First-principles data

triclinic ordered Ta5Mo0.5W0.5 (P-1) | HISS | electronic DOS in a window of about ±0.4 eV centered on the Fermi energy 0.819 states/eV per atom | mixing energy relative to Ta5Mo and Ta5W in the C2/m structure 0.437 meV per atom
monoclinic In1 S1 Sb3 Se3 Te2 (Cm) | r2SCAN+D3(BJ) | hole conductivity effective mass (directional harmonic mean) 0.474 m0 | highest zone-center phonon frequency of the computed cell 216.4 cm⁻¹ | mixing energy relative to InSb3STe5 and InSb3SSe5 in the Cm structure -0.839 meV per atom
cubic Cu1 Rh1 Sn1 Zr1 (F-43m) | HSE06 (remark: without LO-TO splitting) | maximum zone-center phonon frequency (no LO-TO splitting) 192 cm⁻¹
tetragonal Ta3 W2 (I4/mmm) | LDA | electronic DOS in a window of about ±0.2 eV centered on the Fermi energy 0.874 states/eV per atom
BaHfPb2O6 (P4mm) | r2SCAN | enthalpy of formation -2.30 eV atom⁻¹
trigonal In1 Lu1 Mg2 Y2 (P-3m1) | PET-OMAD-S (machine-learned potential) (remark: without LO-TO splitting) | maximum zone-center phonon frequency (no LO-TO splitting) 230 cm⁻¹
Cs4KRb3Te4 (P-43m) | PBEsol | total (electronic + ionic) dielectric constant 6.3
rhombohedral In4 P4 S1 Zn1 (R3m) | PBEsol | enthalpy of formation -0.30 eV atom⁻¹
Sc3Sn (P63/mmc) | LDA (remark: without LO-TO splitting) | maximum zone-center phonon frequency (no LO-TO splitting) 255 cm⁻¹
tetragonal Ge1 Si3 Ta1 W1 (P4mm), +1.6% (100) biaxial strain, out-of-plane dimension fixed | PET-MAD-S 1.6 (machine-learned potential) | lowest zone-centre optic mode frequency (negative when imaginary) 123.4 cm⁻¹
rhombohedral Rh1 S6 Sc3 (R-3) | PBEsol | hole conductivity effective mass (directional harmonic mean) 0.374 m0 | G_VRH 46.55 GPa | VRH Young's modulus 115.4 GPa | elastic constant C11 125.1 GPa | elastic constant C12 36.99 GPa | elastic constant C13 54.58 GPa
Fe6ZnSi (P4/mmm) | HSE06 | electronic DOS in a window of about ±0.2 eV centered on the Fermi energy 0.329 states/eV per atom | electron spin polarization in an energy window around E_F -29.21 % | maximum local spin moment 3.032 Bohr magnetons
rhombohedral Pt1 S7 Sn3 Te1 (R3m) | rev-vdW-DF2 | computed minimum direct energy gap 0.267 eV
tetragonal Fe1 Mn1 Ni1 (I4mm) | LDA (remark: doubtful) | computed E_g 0.00 eV
tetragonal Al6 Ba1 Rh1 (P4/mmm) | rSCAN | computed E_g 0.00 eV
hexagonal Y1 Zr3 (P63/mmc) | PBEsol | bulk resistivity at room temperature 48.4 micro-ohm cm
triclinic Ag1 Hg1 Na1 Se1 Si1 Te3 (P1) | LDA (remark: doubtful: the cell and its end members may not have kept one structure) | mixing energy relative to Ag2HgSiSeTe3 and Na2HgSiSeTe3 in the Cm structure 9.394 meV per atom
tetragonal As3 Bi4 Hf4 Sb1 (I4mm) | PBEsol | highest zone-center phonon frequency of the computed cell 188.5 cm⁻¹
cotunnite (PbCl2) (Pnma), at 2 GPa | r2SCAN | V/N 25.1 Å³ per atom [measured: PbCl2 (Pnma) at ambient pressure: volume 25.91 Å³/atom (diffraction)]
monoclinic Hf1 Pt1 S6 Zr1 (Cm), at the lattice parameters of HfZrPtSe6 | r2SCAN+rVV10 | mean NN distance 2.490 angstrom | mean S-site bond distance (CN = 3) 2.533 angstrom
tetragonal Ca1 Cu4 Zn2 (I4/mmm) | MACE-MPA-0 (machine-learned potential) | G_VRH 33.48 GPa | VRH Young's modulus 87.89 GPa | elastic constant C11 124.2 GPa | elastic constant C12 69.50 GPa | elastic constant C13 40.52 GPa | elastic constant C33 153.5 GPa
monoclinic scandium orthophosphate (ScPO4) (P21/c) | HSE06 (remark: doubtful: it includes the strain energy of another functional's geometry) | enthalpy of formation -2.62 eV atom⁻¹
Ti3VC2N2 (Cmmm) | PBEsol (remark: without LO-TO splitting) | maximum zone-center phonon frequency (no LO-TO splitting) 712 cm⁻¹
rhombohedral C1 Ga1 Sc2 (R3m) | r2SCAN+SOC | V/N 17.1 Å³ per atom